Simulation summary

Calculations on HgZnS2 (P3m1) (P3m1 order with 25% unlike pairs) with GGA-PBEsol yield a volume of 22 Å³/atom.
Calculations on Al3As2Sb (P3m1) with r²SCAN yield a volume of 25 Å³/atom.
Calculations on LaHF (F-43m) (at 12 GPa) with MACE-MPA-0 (machine-learned potential) yield a volume of 14 Å³/atom.
With PET-OMat-S+D3(BJ) (machine-learned potential), we obtain for Cd2ZnS3 (C2) (-1% biaxial strain in the (001) plane) a volume of 23 Å³/atom.
With PET-OMat-S (machine-learned potential), we obtain for Co3Fe4Ni (P4/mmm) (P4/mmm site ordering, fraction of unlike pairs = 50%) a volume of 11 Å³/atom.
With SevenNet-0 (machine-learned potential), we obtain for AgLiO (I4/mmm) (initialized in the I-4m2 phase) a volume of 14 Å³/atom.
Calculations on PbSe2Ta (P-6m2) (under uniaxial strain of -3% in the [11-20] direction) with LDA yield a volume of 23 Å³/atom. Experimentally, unstrained PbSe2Ta (P-6m2) has a volume of 23.96 Å³/atom (diffraction).
Calculations on MnNbP (Pnma) (under uniaxial strain of -1% in the [010] direction) with GGA-PBE yield a volume of 13 Å³/atom.